First-principles data

At the PBE level, a neutral copper interstitial in Zn4SnSiO8 in I-4, no. 82 (28-atom simulation cell) shows a theoretical largest energy gap near the Fermi level of 0.599 eV and a theoretical E_LUMO − E_HOMO of 0.000 eV.
At the HSEsol level, a phosphorus atom occupying a carbon lattice site (next to 3 Hf and 1 Si) in HfSiC2 in R3m, no. 160 (ε_biaxial = +2.25%, strain plane (0001) in the ordered-cell basis, P doping level 3.85%) shows a theoretical largest energy gap near the Fermi level of 1.021 eV, a theoretical E_LUMO − E_HOMO of 0.712 eV, a total spin moment per cell of 1 μB and a largest local spin magnetic moment μ_spin of 0.066 μB.
At the r2SCAN level, magnesia shows a theoretical largest energy gap near the Fermi level of 5.729 eV and a theoretical E_LUMO − E_HOMO of 5.729 eV. As measured, it has a band gap of 7.77 eV (reflectance).
According to PBEsol, Pb substituting for Al in In2AlAs3 in Cm (1 in 5) has a theoretical largest energy gap near the Fermi level of 0.231 eV and a theoretical E_LUMO − E_HOMO of 0.000 eV.
According to PBE0, ZrSnS2Se2 in P3m1, no. 156 has a theoretical largest energy gap near the Fermi level of 1.489 eV and a theoretical E_LUMO − E_HOMO of 1.489 eV.
At the mBJ level, an indium atom occupying a lead lattice site (5-fold site) in lanarkite (Pb2SO5) (25% In doping) (remark: doubtful) shows a theoretical largest energy gap near the Fermi level of 2.533 eV.
At the HSE06@PBE level, N substituting for O (site 2 of 4) in CdZnW2O8 in P2 (12.5% N) (remark: doubtful) shows a theoretical largest energy gap near the Fermi level of 2.226 eV.
At the PBE0@PBE level, Mg5ZnO6 in P31m shows a theoretical largest energy gap near the Fermi level of 5.465 eV and a theoretical E_LUMO − E_HOMO of 5.465 eV.
At the r2SCAN level, a phosphorus atom occupying a sulfur lattice site in MgBe4SSe4 in Imm2, no. 44 (substituted fraction x = 1/5) shows a theoretical largest energy gap near the Fermi level of 2.308 eV and a theoretical E_LUMO − E_HOMO of 0.643 eV.
At the PBEsol level, HfZrSi2O8 in I-4m2, no. 119 shows a theoretical largest energy gap near the Fermi level of 4.771 eV and a theoretical E_LUMO − E_HOMO of 4.771 eV.
At the PBEsol level, a neutral cadmium vacancy defect (site 5 of 6) in Cd3S2Se in Cm, no. 8 (36-atom simulation cell) shows a theoretical largest energy gap near the Fermi level of 0.957 eV and a theoretical E_LUMO − E_HOMO of 0.000 eV.
At the HSE06 level, SiO2 in Ima2 shows a theoretical largest energy gap near the Fermi level of 7.415 eV and a theoretical E_LUMO − E_HOMO of 7.415 eV. As measured, SiO2 (amorphous, fused silica) has a band gap of 9.0 eV (298 K).
According to HSE06, wurtzite magnesium selenide in P63mc, no. 186 has a theoretical largest energy gap near the Fermi level of 3.712 eV and a theoretical E_LUMO − E_HOMO of 3.712 eV. Experimentally, MgSe (zinc blende, F-43m) has a band gap of 4.05 eV (300 K).
At the PBE level, a neutral cadmium vacancy defect in CdZn2S3 in P3m1, no. 156 (24-atom simulation cell) (remark: doubtful: the moment doesn't fit the electron count, so bands are partly filled on this k-mesh) shows a theoretical largest energy gap near the Fermi level of 1.589 eV and a theoretical E_LUMO − E_HOMO of 0.000 eV.
At the LAK level, neutral antisite silicon on the magnesium sublattice (site 2 of 2) in Mg2GeSiO6 in R3, no. 146 (40-atom simulation cell) shows a theoretical largest energy gap near the Fermi level of 3.547 eV and a theoretical E_LUMO − E_HOMO of 2.485 eV.
According to PBE, a germanium atom occupying an arsenic lattice site in K4HgPAs in R3m, no. 160 (substituted fraction x = 1/4) has a theoretical largest energy gap near the Fermi level of 0.440 eV and a theoretical E_LUMO − E_HOMO of 0.000 eV.
At the PBEsol level, a neutral sulfur vacancy defect in a sheet of palladium disulfide (24-atom simulation cell) shows a theoretical largest energy gap near the Fermi level of 0.615 eV and a theoretical E_LUMO − E_HOMO of 0.615 eV.
According to revTPSS, Ca3PCl3 in Pm-3m has a theoretical largest energy gap near the Fermi level of 1.965 eV and a theoretical E_LUMO − E_HOMO of 1.965 eV.
According to HSE06, Ga4PN3 in P-43m, no. 215 has a theoretical largest energy gap near the Fermi level of 0.753 eV and a theoretical E_LUMO − E_HOMO of 0.753 eV.
At the HSE06@PBE level, InGa2Al3N6 in P3m1, no. 156 shows a theoretical largest energy gap near the Fermi level of 2.358 eV and a theoretical E_LUMO − E_HOMO of 2.358 eV.
At the optB88-vdW level, a neutral Cd vacancy (site 4 of 5) in Cd5S3SeTe in Cm (30-atom cell) shows a theoretical largest energy gap near the Fermi level of 0.628 eV and a theoretical E_LUMO − E_HOMO of 0.000 eV.
At the r2SCAN level, In5PAs4 in Cm shows a theoretical largest energy gap near the Fermi level of 0.216 eV and a theoretical E_LUMO − E_HOMO of 0.216 eV.
At the LDA level, neutral antisite sulfur on the selenium sublattice (site 1 of 4) in WSSe in Cm, no. 8 (24-atom simulation cell) shows a theoretical largest energy gap near the Fermi level of 0.804 eV and a theoretical E_LUMO − E_HOMO of 0.804 eV. Experimentally, WSSe (P3m1) has an optical gap of 1.89 eV (film, 1 layer, 4 K, reflectance contrast and photoluminescence).
At the mBJ level, CdI2-type germanium(II) iodide in P-3m1, no. 164 shows a theoretical largest energy gap near the Fermi level of 2.456 eV and a theoretical E_LUMO − E_HOMO of 2.456 eV. As measured, GeI2 (P-3m1) has a band gap of 2.59 eV (optical measurement).